| Crystal | Space group | System | Method | Remark | Calculated energy gap [eV] | measured |
|---|---|---|---|---|---|---|
| CaGeO3 perovskite | Pnma | - | hybrid DFT (HSE06) | - | 3.89 | - |
| Hf2AgN | P63/mmc | - | hybrid DFT (HSE06) | - | 0.00 | - |
| PtSi3P2 | P1 | - | r2SCAN+rVV10 | - | 0.70 | - |
| Mn5Ge2Si | Cmcm | - | DFT (r2SCAN) | - | 0.00 | - |
| Sr6YGaB6O18 | R-3 | - | r2SCANh | - | 6.36 | - |
| ordered GaSb0.25As0.75 | P-43m | start: r²SCAN | GW (G0W0@r2SCAN) | - | 0.90 | GaSb0.25As0.75 (alloy, F-43m): band gap 1.08 eV (film, 300 K, photoemission) |
| AgZnInTe3 | Cm | - | G0W0 with spin-orbit coupling | - | 0.99 | - |
| Mg5Nb4O15 | P-3c1 | - | hybrid DFT (HSE06) | - | 3.82 | - |
| HoNd3O6 | R-3 | - | hybrid DFT (HSE06) | 4f levels left out | 5.47 | - |
| ZnCd2Se3 | Imm2 | - | HSE06+D3 | - | 1.78 | ZnCd2Se3 (alloy, P63mc): band gap 1.99 eV (295 K, photoluminescence) |
| zinc diarsenide | P-3m1 | - | hybrid DFT (HSE06) | - | 0.00 | ZnAs2 (monoclinic, P21/c): band gap 1.05 eV (exciton optical spectroscopy) |
| ordered Sc0.5Al0.5N | Pna2_1 | - | DD-r2SCANH | - | 4.86 | - |
| Ga7NiSi8O28 | P1 | - | hybrid DFT (HSE06) | - | 2.77 | - |
| Hg3Tl2Se4 | C2/c | - | hybrid DFT (HSE06) | - | 1.80 | optical gap 1.57 eV (at an unstated temperature) |
| CaSbS2Br | C2/m | - | hybrid DFT (HSE06) | - | 2.28 | - |
| HoSbO4 | P-1 | - | hybrid DFT (HSE06) | 4f levels left out | 4.28 | - |